compound & symmetry & system & theory & remark & mean atomic volume [Å³ per atom] & lab value \\
\hline
CaIrN & No. 131 & - & HISS & doubtful: it relaxed to a cell whose proportions differ from the given one's by over 8% & 16.5 & - \\
NiAs-type AuSn & - & uniaxial strain ε = -1% along [0001] & PBEsol & - & 22.4 & unstrained AuSn (P63/mmc): volume = 22.35 Å³/atom (diffraction) \\
Al$_5$InAs$_6$ & No. 162 & uniaxial strain ε = -3% along [1$\bar{1}$00] & HSE03 & - & 18.8 & - \\
Fe$_3$Ni$_4$Ga & No. 123 & - & r2SCAN & - & 11.4 & - \\
ordered InP$_{0.5}$As$_{0.5}$ & No. 156 & - & AM05 & - & 26.9 & - \\
HfRh$_4$Zn$_2$Si & No. 123 & - & SCAN & - & 13.7 & - \\
AcAg$_2$BSe$_3$S & No. 1 & - & PET-OMat-S (machine-learned potential) & - & 22.6 & - \\
CsRbMg2P2 & P4mm & - & PBEsol & - & 27.2 & - \\
BeCN$_2$ & No. 122 & - & rMS-RPBEl & - & 9.9 & - \\
LaAuZnGa2 & I-4m2 & - & vdW-DF3-opt1 & - & 19.8 & - \\
ordered Ba$_{1.5}$Sr$_{0.5}$ZnBiSb & No. 6 & - & PET-OMat-S (machine-learned potential) & - & 37.1 & - \\
Pb$_6$S$_5$Se & No. 12 & - & PBEsol & - & 26.2 & - \\
ordered In$_{0.25}$Ga$_{0.25}$Al$_{0.5}$P$_{0.75}$As$_{0.25}$ & No. 8 & - & BEEF-vdW & - & 22.9 & - \\
La$_2$CaAl & No. 123 & - & r2SCAN & - & 34.9 & - \\
Y$_2$BiTe & No. 166 & - & rVV10+U & - & 31.3 & - \\
NiAlGe & F-43m & +0.8% uniaxial strain along [110] & rev-vdW-DF2 & - & 15.2 & - \\
ordered InAs$_{0.25}$P$_{0.25}$Sb$_{0.5}$ & No. 82 & uniaxial strain ε = +2% along [001] & r2SCAN+D3(BJ)-ATM & - & 30.7 & - \\
CrB-type niobium monoboride & No. 63 & (010) plane strained biaxially by +3% & r2SCAN+SOC & - & 12.0 & unstrained NbB (Cmcm): volume = 11.39 Å³/atom (diffraction) \\
Ga3AlPAs3 & R3m & +2.4% biaxial strain in the (11-20) plane & r2SCAN+rVV10 & - & 22.7 & - \\
ordered Mg$_{0.5}$Zn$_{0.5}$S$_{0.75}$Te$_{0.25}$ & No. 160 & (0001) plane strained biaxially by +0.75% & PBEsol+D3(BJ) & - & 22.5 & - \\
Y$_2$TeSeF$_2$ & No. 12 & (010) plane strained biaxially by +1% & r2SCAN & - & 23.1 & - \\
Pd$_2$In$_3$ & No. 164 & uniaxial strain ε = +2.4% along [0001] & BLYP & - & 23.0 & - \\
ordered Zn$_2$PtIn$_{0.5}$Al$_{0.5}$ & No. 187 & - & SG4 & - & 16.3 & - \\
CdZn6S7 & R3m & - & r2SCAN & - & 20.3 & - \\